compound; space group; case; functional; remark; computed band gap [eV]; measured
K2MgGeS4; I-42m; -; HSE; -; 4.2; -
MnFe2Pt2Pd5; P4mm; on the lattice of MnFe2Pt2Ni5; GGA-PBEsol; -; 0.0; -
InB₆Sb₇; No. 146; -; HSEsol; -; 1.1; -
C11H20As2O3; P1; -; MS1; -; 3.5; -
ZrPt2S6; C2/m; -; HSE06+D3; -; 1.9; -
ordered SnS₀.₅Se₁.₅; No. 8; -; LDA; -; 1.3; -
MgIn2Se4; P-42m; -; HSE; -; 2.1; -
Cs2RuCl2Br4; I4/mmm; -; PBEsol+DMFT; -; 0.4; -
AuCuBi₂O₂S₂; No. 115; keeping the AgCuBi₂O₂S₂ lattice; PBEsol+D3(BJ); doubtful: the gap is so narrow that the bands may be crossed or inverted; 0.1; -
C9H10As2; P21; -; HISS; -; 4.4; -
full-Heusler ZrCo₂Ga; -; +2% (001) biaxial strain; GGA-PBEsol; -; 0.0; -
C₁₈H₁₀F₂N₂O₄; No. 2; at 2 gigapascals; vdW-DF3-opt1; -; 0.0; -
AuCo₂Sn₂; No. 51; -; WC; -; 0.0; -
SrSnO₃; No. 74; at 5 gigapascals; HSE; -; 3.9; SrSnO3 (perovskite, Pnma) at ambient pressure: optical gap = 4.06 eV
CuHf₂Sb₃; No. 115; -; AM05; -; 0.0; -
MgHg5S2Te4; P3m1; -1.2% biaxial strain in the (0001) plane; HSE; -; 0.0; -
C₄₆H₂₆Br₆N₈O₁₂; No. 2; -; HSE06+D3(BJ); -; 2.3; -
PdPtCu2O4; P2/m; -2% uniaxial strain along [001]; r²SCAN; -; 0.0; -
alpha-NiMoO₄; -; +2.4% (100) biaxial strain; GGA-PBEsol; -; 0.9; unstrained NiMoO4 (monoclinic alpha-NiMoO4, C2/m): band gap = 2.35 eV (powder, UV-Vis absorption)
MgZnSSe; Pm; -1.6% biaxial strain in the (001) plane; HSE; -; 3.1; -
VZr₂S₃Se₃; No. 146; -; rev-vdW-DF2; -; 0.0; -
HfZr₂PdNi₃As₄; No. 6; -; GGA-PBEsol; -; 0.0; -
Ag2CuInS4; Ama2; -; GGA-PBEsol; -; 0.0; -
BaCdAsF; No. 129; +1.5% strain along the [001] axis, no transverse cell relaxation; evGW0@PBEsol; -; 1.7; -
Ru₇Si₂O₁₂; No. 15; keeping the Fe₇Si₂O₁₂ lattice; HISS; doubtful; 1.2; -
TaCo; No. 123; -; HSE; -; 0.0; -
TiSnPtTe₆; No. 8; (010) plane strained biaxially by -3.6%, remaining dimensions unchanged; MGGAC; -; 0.0; -
C₈H₇NS₂; No. 4; -; HISS; -; 2.8; -
ordered CoSi₀.₅Ge₀.₅; No. 4; keeping the Ru₂SiGe lattice; AM05; -; 0.0; -
SiP2O7; P63/m; -1% biaxial strain in the (0001) plane; WC; -; 6.1; -
Mn₃Co₂Ni₇; No. 47; under uniaxial strain of -1.5% in the [100] direction; GGA-PBEsol; -; 0.0; -
Be₂CuAlTe₄; No. 121; -; DD-r²SCANH; -; 2.5; -